With PET-OMat-S (machine-learned potential), we obtain for GaBPAs (Pmm2) a ΘD (elastic) of 483.6 K. With r2SCAN+rVV10, we obtain for C15 LuNi2 a cell volume per atom of 14.1 A^3/atom. When it is measured, the volume is 14.69 Å³/atom (diffraction). Calculations on Hf2S3Te (P3m1) with r2SCAN+rVV10 yield a cell volume per atom of 24.3 A^3/atom. With DFT-PBEsol, we obtain for Mg2HgS2Te (Cm) a G_Hill of 15.20 GPa, an E_VRH of 41.39 GPa, a Poisson's ratio (Hill) of 0.362, an isotropic aggregate VP of 3.903 km/s and a speed of sound (shear waves, polycrystal) of 1.817 km/s. Calculations on LaCN2Cl (P21/m) (-1.2% biaxial strain in the (001) plane) with MACE-MPA-0 (machine-learned potential) yield a cell volume per atom of 15.8 A^3/atom. In the lab, unstrained LaCN2Cl (P21/m) shows a volume of 15.92 Å³/atom (diffraction). With evGW0@r2SCAN, we obtain for CsYHgSe3 (Cmcm) (+1.5% uniaxial strain along [010], other dimensions held) a theoretical minimum vertical band gap of 2.693 eV. Experiment gives unstrained CsYHgSe3 (orthorhombic, Cmcm) a band gap of 2.54 eV (single crystal, (001) face, measured on (001) crystal face). With HSE06@PBE, we obtain for AgSbF4 (Pmn21) a theoretical bandgap energy of 4.19 eV. Calculations on Ca2AlNbO6 (Fm-3m) with DFT (LDA) yield a theoretical bandgap energy of 3.10 eV.